DFT-PBEsol run on ZnCoTe2 (space group P3m1, #156) (remark: doubtful) finished: average DOS within approximately ±0.2 eV of the Fermi level = 0.664 states/eV per atom, spin polarization near EF = -36.15 %
EAM (force field) run on NiPtCoFe (space group Pmmm, #47), (010) in-plane biaxial strain of -0.8% finished: E(ε) − E(0) = 0.624 meV/atom, mean in-plane stress σ∥ (positive = tensile) = -1.089 GPa
hybrid DFT (HSE06) run on VWZr2O8 (space group Cmmm, #65), (001) in-plane biaxial strain of -0.5% finished: largest single-site spin moment (m_max) = 2.403 μB
DFT-PBE run on NiSb2 (space group Pnnm, #58), (001) in-plane biaxial strain of +1.2% finished: mean atomic volume = 21.9 A^3/atom; vs experimental value: unstrained NiSb2 (Pnnm): volume = 19.00 Å³/atom (diffraction)
SevenNet-0 (machine-learned potential) run on Cu4Cl3Br (space group P4/mmm) finished: formation energy from the elements = -0.03 eV/atom
DFT (LDA) run on PbCu2O2 (space group C2/c, #15), [100], [010] shear strain component = +2.25% finished: CBM effective mass = 0.35 mₑ
DFT-PBEsol run on Al2CuLi (space group Fm-3m, #225) finished: average DOS within approximately ±0.2 eV of the Fermi level = 0.221 states/eV per atom, average electron speed at the Fermi level = 8.826 10⁵ m/s
DFT-PBE run on h-Al2Ti, +2.25% [001] uniaxial strain finished: calculated bandgap = 0.00 eV